Q: What does SOGGA give for Br<sub>6</sub>MoNa<sub>2</sub> in R-3, rhombohedral (under uniaxial strain of -3% in the [11-20] direction)?
A: The net spin moment is 0.22 μ_B/atom.

Task: estimate the r2SCAN-L result for FeNi<sub>3</sub> in P4/mmm, tetragonal (remark: not the ground state).
Answer: net spin moment 0.14 μ_B/atom
Experiment gives FeNi3 (Cu3Au type, Pm-3m) a saturation moment per atom of 1.2 μB (ordered, approximate).

Task: estimate the PBEsol result for PrMn2SiGe in Cmcm.
Answer: net spin moment 1.04 μ_B/atom

Task: estimate the DD-r2SCANH result for Cu<sub>2</sub>MnS<sub>4</sub>Si in Pmn2<sub>1</sub>, orthorhombic.
Answer: net spin moment 0.62 μ_B/atom

Task: estimate the SCAN result for CrSb<sub>8</sub>W<sub>3</sub> in P422, tetragonal (remark: not the ground state).
Answer: net spin moment 0.28 μ_B/atom

Task: estimate the WC result for Co<sub>4</sub>Rh in I4/m, tetragonal ((001) biaxial strain, ε = -1%).
Answer: net spin moment 1.52 μ_B/atom

Task: estimate the r2SCAN+SOC result for FeIr<sub>7</sub> in Fm-3m, cubic (remark: not the ground state).
Answer: net spin moment 0.55 μ_B/atom

Q: What does LDA give for AgCo<sub>2</sub>Ni<sub>3</sub> in P4/mmm, tetragonal ((001) biaxial strain, ε = +0.75%)?
A: The net spin moment is 0.91 μ_B/atom.

Q: What does WC give for F<sub>6</sub>FeW in Fm-3m, cubic (remark: doubtful: the run may have ended in a false, metastable or unconverged electronic or spin state)?
A: The net spin moment is 0.72 μ_B/atom.

Task: estimate the mTASK result for AsMn<sub>2</sub> in P4/nmm, tetragonal (under uniaxial strain of +1% in the [100] direction).
Answer: net spin moment 2.82 μ_B/atom

Task: estimate the HSE06 result for Ba<sub>2</sub>MnO<sub>6</sub>Te in Fm-3m, cubic ((001) biaxial strain, ε = -1.5%) (remark: not the ground state).
Answer: net spin moment 0.50 μ_B/atom

Task: estimate the LDA result for RuFrCl₄F₂ in P-1 (remark: not the ground state).
Answer: net spin moment 0.37 μ_B/atom

Task: estimate the PBEsol result for Mn<sub>2</sub>Si<sub>2</sub>Y in I4/mmm, tetragonal.
Answer: net spin moment 0.68 μ_B/atom

Task: estimate the MN15-L result for MnRuZn<sub>4</sub> in P4/mmm, tetragonal (remark: doubtful).
Answer: net spin moment 0.50 μ_B/atom

Task: estimate the PBEsol result for Co<sub>2</sub>FeSn<sub>4</sub> in I4/mmm, tetragonal.
Answer: net spin moment 0.27 μ_B/atom

Q: What does vdW-DF-C09 give for F<sub>6</sub>LiRu in P312, trigonal ((11-20) biaxial strain, ε = +1%)?
A: The net spin moment is 0.38 μ_B/atom.

Q: What does r2SCAN0 give for Sc3VO4Cl4 in Fmm2?
A: The net spin moment is 0.17 μ_B/atom.

Q: What does r2SCAN give for MgMn<sub>3</sub>STe<sub>3</sub> in Amm2, orthorhombic (remark: not the ground state)?
A: The net spin moment is 1.88 μ_B/atom.

Q: What does HSE06 give for 1T-Li<sub>2</sub>NiO<sub>2</sub>?
A: The net spin moment is 0.40 μ_B/atom.

Q: What does r2SCAN give for FeMn<sub>2</sub>Pd in Pmm2, orthorhombic (under 4 GPa)?
A: The net spin moment is 2.80 μ_B/atom.

Task: estimate the HSEsol result for AgNi<sub>3</sub> in C2/m, monoclinic.
Answer: net spin moment 0.64 μ_B/atom

Q: What does BEEF-vdW give for CoHfInNi in I-4m2, tetragonal?
A: The net spin moment is 0.26 μ_B/atom.

Task: estimate the rMS-RPBEl result for Br<sub>6</sub>Pb<sub>2</sub>V in C2/m, monoclinic (at the lattice parameters of VPb<sub>2</sub>I<sub>6</sub>).
Answer: net spin moment 0.33 μ_B/atom

Task: estimate the LDA result for Hf<sub>4</sub>S<sub>6</sub>Se<sub>4</sub>V in P3m1, trigonal (at the lattice parameters of Hf<sub>4</sub>ZrS<sub>6</sub>Se<sub>4</sub>).
Answer: net spin moment 0.07 μ_B/atom

Task: estimate the mBJ result for NiO<sub>8</sub>Re<sub>2</sub> in P-3m1, trigonal.
Answer: net spin moment 0.18 μ_B/atom

Q: What does vdW-DF-cx give for Mn3Si in Fm-3m (-2.4% uniaxial strain along [001])?
A: The net spin moment is 0.33 μ_B/atom.

Task: estimate the HSE06 result for Co<sub>4</sub>NiPt in P6/mmm, hexagonal.
Answer: net spin moment 1.54 μ_B/atom

Task: estimate the r2SCAN+rVV10 result for CaF<sub>6</sub>InV in P312, trigonal (under uniaxial strain of -1.5% in the [0001] direction).
Answer: net spin moment 0.22 μ_B/atom

Task: estimate the TPSS result for CoPt<sub>3</sub> in Pm-3m, cubic (+2.4% shear, axes [110] and [001]).
Answer: net spin moment 0.72 μ_B/atom
As measured, unstrained Co0.25Pt0.75 (Pm-3m) has a saturation moment per atom of 0.7 μB.

Task: estimate the HSE06 result for HfTi<sub>3</sub>Zn<sub>2</sub> in P-3m1, trigonal (at the lattice parameters of HfTi<sub>3</sub>Al<sub>2</sub>).
Answer: net spin moment 0.67 μ_B/atom

Task: estimate the HSE06 result for CaMn<sub>2</sub>P<sub>2</sub> in P-3m1, trigonal (under uniaxial strain of -0.75% in the [0001] direction).
Answer: net spin moment 2.00 μ_B/atom

Task: estimate the LDA result for FeIr<sub>3</sub> in P4/mmm, tetragonal ((001) biaxial strain, ε = +1.5%).
Answer: net spin moment 0.00 μ_B/atom